Simulation summary

compound & symmetry & system & method & remark & result & observed \\
\hline
tetragonal CoPdCu$_{2}$N & P4/mmm & (001)-plane biaxial strain: -4.5%, cell clamped out of plane & AM05 & - & net magnetic moment 0.27 μB per atom & - \\
tetragonal ZrZn$_{2}$Sb & I$\bar{4}$m2 & - & DFT (r2SCAN) & - & volume 18.6 Å³ per atom & - \\
rhombohedral antimony & - & -1% equibiaxial strain in (11$\bar{2}$0) & DFT (r2SCAN) & doubtful: the k-mesh, or the interpolation on it, may be too coarse & density of states within about 0.2 eV of the Fermi level 0.054 states/eV per atom & - \\
cubic ZrPt$_{2}$Zn & Fm$\bar{3}$m & - & rSCAN & - & density of states within about 0.2 eV of the Fermi level 0.477 states/eV per atom; mean Fermi velocity 7.178 10⁵ m/s & - \\
cubic sodium zinc antimonide (NaZnSb) & F$\bar{4}$3m & - & DFT (r2SCAN) & - & formation energy -0.29 eV per atom & - \\
alpha-GeTe & R3m & +1.8% shear strain between [11-20] and [1-100] & DFT (PBEsol) & without LO-TO splitting & highest zone-center phonon frequency 124 cm⁻¹ & unstrained GeTe (rhombohedral, R3m): highest zone-centre phonon = 122 cm⁻¹ (A1 mode, Raman) \\
Ba2As & I4/mmm & - & DFT (LDA) & - & volume 34.3 Å³ per atom & volume = 38.07 Å³/atom (diffraction) \\
rhombohedral Pd$_{2}$Ag$_{3}$ & R$\bar{3}$m & - & DFT (PBEsol) & - & lowest optical phonon at the zone centre (negative if imaginary) 49.59 cm⁻¹ & - \\